First-principles data

compound  symmetry  case  method  remark  result  measured
Ta2NbIr  Fm-3m, #225  neutral antisite Ir on the Nb sublattice, supercell of 32 atoms  GGA-PBEsol  -  electronic DOS in a window of about ±0.4 eV centered on the Fermi energy 0.667 states/eV per atom  -
AgZn3  P-6m2, #187  -  GGA-PBE  doubtful  electronic DOS in a window of about ±0.2 eV centered on the Fermi energy 0.209 states/eV per atom; mean Fermi speed 12.26 10⁵ m/s  -
ordered Al0.5Ga0.5P  P-4m2, #115  neutral Ga-site vacancy (site 2 of 2), supercell of 24 atoms  GGA-PBE  doubtful: the moment doesn't fit the electron count, so bands are partly filled on this k-mesh  net magnetic moment of the simulation cell (spin only) 0.815 μ_B; maximum site-projected spin moment 0.092 μ_B  -
alpha-quartz GeO2  P3221  -  HSE06@PBE  -  calculated band gap Eg 5.29 eV  band gap 6.6 eV (hexagonal, quartz type)
wurtzite CdTe  P63mc  (10-10) surface, 8.1 Å film  r2SCAN+rVV10  doubtful: it includes the strain energy of another functional's geometry  surface energy γ 0.32 J m-2  -
ordered Ga0.75Al0.25N(010) surface  Cm, #8  4.8 Å thin film  HSE06@PBE  -  ionisation energy 6.37 eV  -
AlPS4  I-4  (100) surface, 11.1 Å film  HSEsol  -  ionisation energy 7.20 eV  -
Zr3SeS5  -  two-dimensional structure  GGA-PBEsol  -  electron affinity (EA) 5.32 eV  -
V  Im-3m, #229  -  GGA-PBEsol  -  electronic DOS in a window of about ±0.2 eV centered on the Fermi energy 1.702 states/eV per atom; mean Fermi speed 4.105 10⁵ m/s  -
FeCo2Ni4(11-20) surface  R-3m, #166  3.7 Å thin film  GGA-PBEsol  -  electronic DOS in a window of about ±0.2 eV centered on the Fermi energy 1.377 states/eV per atom; spin polarization ratio near the Fermi energy -72.17 %; maximum site-projected spin moment 2.825 μ_B  -
SnGeSSe  Pmc2_1, #26  -  GGA-PBEsol  -  K0 39 GPa  -
Sr2TiNbO6  I4/m  Y substituting for Sr, 25% Y  GGA-PBE  -  electronic DOS in a window of about ±0.4 eV centered on the Fermi energy 0.311 states/eV per atom  -
Ge2Sn5Si  R3m  -  RPBE  doubtful: it includes the strain energy of another functional's geometry  mixing enthalpy with respect to R3m GeSi3 and R3m GeSn3 38.50 meV atom⁻¹  -
ZnBi  Pbca  (010) surface, 12.2 Å film  GGA-PBE  doubtful  electronic DOS in a window of about ±0.2 eV centered on the Fermi energy 0.115 states/eV per atom  -
vacancy-ordered double perovskite Cs2SnCl6  Fm-3m  -  HSEsol  -  calculated maximum gap around the Fermi energy 3.890 eV; calculated HOMO-LUMO energy gap ΔEHL 3.890 eV  optical gap 4.39 eV (powder, UV-vis absorption edge)
Ta2PbSiGe4  P-42m, #111  -  GGA-PBE  -  electronic DOS in a window of about ±0.4 eV centered on the Fermi energy 0.592 states/eV per atom; frequency of the highest optical mode at Γ in the computed cell 340.6 cm⁻¹  -
TiMoS4  R3m, #160  -  rev-vdW-DF2  -  electronic DOS in a window of about ±0.4 eV centered on the Fermi energy 0.297 states/eV per atom  -
LiAlS2  R3m  (11-20) surface, 3.8 Å film  HSE06@PBE  -  calculated band gap Eg 4.56 eV  -
ZrCuSiP  P4/nmm  -  WC  -  electronic DOS in a window of about ±0.2 eV centered on the Fermi energy 0.168 states/eV per atom  -
SrPbGe2O6  P4/mmm, #123  -  GGA-PBE  doubtful  electronic DOS in a window of about ±0.4 eV centered on the Fermi energy 0.025 states/eV per atom  -
ordered Ga0.6Al0.4N  I-4m2, #119  Ga-site Si (site 2 of 2), 1 in every 15 substituted  PW91  doubtful: it includes the strain energy of another functional's geometry  substitutional energy -0.09 eV  -
CaCrF4  I4/mcm  -  DFT-LDA  -  calculated maximum gap around the Fermi energy 1.397 eV; calculated HOMO-LUMO energy gap ΔEHL 1.397 eV  -
Fe2PtNi  Pmmm, #47  -  GGA-PBEsol  -  cell volume per atom 12.3 Å³ per atom  -
BiSbTe3  R3m, #160  -  revPBE+D3(BJ)  doubtful: it includes the strain energy of another functional's geometry  formation energy per atom -0.17 eV/atom  -